Computed values

In the lab, Ti2CS (P63/mmc) shows a bulk modulus of 191 GPa (powder, synchrotron X-ray diffraction in a diamond anvil cell to 47 GPa). Calculations on Ti2CS (P63/mmc) with MS2 yield a compression modulus of 192 GPa. Experiment gives Nb2AlC (P63/mmc) a bulk modulus of 208 GPa (powder, synchrotron X-ray diffraction in diamond-anvil cell). Calculations on Nb2AlC MAX phase (P63/mmc) with PBE0 yield a compression modulus of 181 GPa. Calculations on A15 Cr3Si with r²SCANh yield a compression modulus of 101 GPa. With BLYP, we obtain for Zr2SnC MAX phase a compression modulus of 115 GPa. In the lab, CaSe (Fm-3m) shows a bulk modulus of 52 GPa (298 K, isothermal). Calculations on B1 CaSe with HSE06+D3 yield a compression modulus of 57 GPa. Calculations on paraelectric SbSI with HSEsol, Reuss's bound, as under hydrostatic pressure yield a compression modulus of 15 GPa. In experiments on LiNbO3 (R3c), the bulk modulus is 112 GPa. With BLYP, we obtain for ferroelectric LiNbO3 (R3c) a compression modulus of 97 GPa. Measurements on Be3Mn4Si3O12S (P-43n) find a bulk modulus of 111 GPa (helvite, single crystal, single-crystal compression). Calculations on helvite (Be3Mn4Si3O12S) with r²SCAN yield a compression modulus of 122 GPa. Calculations on rhombohedral PrAlO3 (R-3c) with GGA-PBEsol yield a compression modulus of 199 GPa. In the lab, HfV2 (Fd-3m) shows a bulk modulus of 117 GPa (sound velocity). With vdW-DF3-opt2, we obtain for cubic Laves phase HfV2 a compression modulus of 153 GPa. In experiments on Mg2SiO4 (Pnma), the bulk modulus is 129.5 GPa (forsterite (olivine), single crystal, 298 K, adiabatic). With BEEF-vdW, we obtain for forsterite (Mg2SiO4) (Pnma) a compression modulus of 115 GPa. As measured, KMgF3 (Pm-3m) has a bulk modulus of 75.11 GPa (perovskite, single crystal, 293 K, adiabatic, ultrasonic pulse). With vdW-DF2, we obtain for parascandolaite (KMgF3) a compression modulus of 71 GPa. As measured, Al2O3 (R-3c) has a bulk modulus of 253 GPa (corundum, isothermal, ruby, powder XRD). Calculations on α-Al2O3 (R-3c) with revTPSS yield a compression modulus of 242 GPa. Measurements on Tl (P63/mmc) find a bulk modulus of 35.9 GPa (hcp). Calculations on Tl (P63/mmc) with revPBE+D3 yield a compression modulus of 32 GPa. In the lab, YMg (Pm-3m) shows a bulk modulus of 42 GPa (Voigt average from measured stiffnesses). Calculations on CsCl-type YMg with revPBE+D3 yield a compression modulus of 42 GPa. Experiment gives MgS (Fm-3m) a bulk modulus of 78.9 GPa. Calculations on rock salt MgS with rVV10 yield a compression modulus of 74 GPa. In experiments on SnS2 (P-3m1), the bulk modulus is 29 GPa (berndtite, single crystal, isothermal, linear P-V fit to 5 GPa, static compression). Calculations on berndtite (SnS2) (P-3m1) with rev-vdW-DF2, Reuss's bound, as under hydrostatic pressure yield a compression modulus of 25 GPa. As measured, K2Mg(CO3)2 (R-3m) has a bulk modulus of 57 GPa (single crystal, synchrotron single-crystal XRD in a diamond-anvil cell). Calculations on rhombohedral K2Mg(CO3)2 (R-3m) with LAK, Reuss's bound, as under hydrostatic pressure yield a compression modulus of 64 GPa. Experimentally, MnF2 (P42/mnm) has a bulk modulus of 85 GPa (rutile, 298 K, pressure derivative fixed at 4.2, high-pressure X-ray diffraction). Calculations on rutile-type MnF2 with LDA yield a compression modulus of 108 GPa. Experiment gives Bi2Se3 (R-3m) a bulk modulus of 32.9 GPa (powder, equation-of-state fit). With HSE06+D3, Reuss's bound, as under hydrostatic pressure, we obtain for alpha-Bi2Se3 a compression modulus of 44 GPa. In the lab, Cd (P63/mmc) shows a bulk modulus of 46.7 GPa (298 K, isothermal). With HSE06, we obtain for hcp Cd (P63/mmc) a compression modulus of 49 GPa. In the lab, MgCr2O4 (Cmcm) shows a bulk modulus of 185.4 GPa (with its pressure derivative fixed at 4, by x-ray diffraction under pressure). With r²SCAN+D4, we obtain for MgCr2O4 (Cmcm) a compression modulus of 208 GPa. With MS2, we obtain for clinopyroxene LiCrGe2O6 (P2_1/c) a compression modulus of 108 GPa. Calculations on KAl3(SO4)2(OH)6 (R-3m) with B3LYP yield a compression modulus of 53 GPa.